CSi₃ (Pmn2₁, orthorhombic), ε_biax = -1.5% in the (100) plane; AM05; volume 14.3 Å^3/atom
CsI₄Li₂Rb (Imm2, orthorhombic), ε_biax = +1% in the (100) plane; DFT-r2SCAN; volume 42.2 Å^3/atom
AuCdRhY (Pmmm, orthorhombic); MACE-MPA-0 (machine-learned potential); volume 19.6 Å^3/atom
Cu₂HgPbS₄ (I4̄2m, tetragonal), at 2 GPa; DFT-r2SCAN; volume 21.6 Å^3/atom
monoclinic Ba₂BiO₆Ta, ε_biax = +3% in the (100) plane; DFT-PBEsol; volume 16.2 Å^3/atom
RhPt2Zn (Cmmm), -3% biaxial strain in the (001) plane; HSEsol; volume 13.5 Å^3/atom
CaP₂Sn (I4̄2d, tetragonal); DFT-HSE06; volume 27.1 Å^3/atom
zinc blende BP (F4̄3m, cubic), -1.6% uniaxial deformation along [001]; PET-MAD-S 1.6 (machine-learned potential); volume 11.6 Å^3/atom [experimental value: unstrained BP (F-43m): volume 11.68 Å³/atom (diffraction)]
Be₂MgS₂Se (Cc, monoclinic), +1.2% uniaxial deformation along [001]; DFT-r2SCAN; volume 18.0 Å^3/atom
AsBaHHg (P4/nmm, tetragonal), ε_biax = -1% in the (001) plane; DFT-r2SCAN; volume 23.0 Å^3/atom
Ni2In-type BaF₂; DFT-PBEsol; volume 16.4 Å^3/atom [experimental value: BaF2 (Fm-3m): volume 19.86 Å³/atom (diffraction)]
AuCuIn₄Sc₆ (I4/mmm, tetragonal), ε_biax = +1.5% in the (001) plane; DFT-PBEsol; volume 20.5 Å^3/atom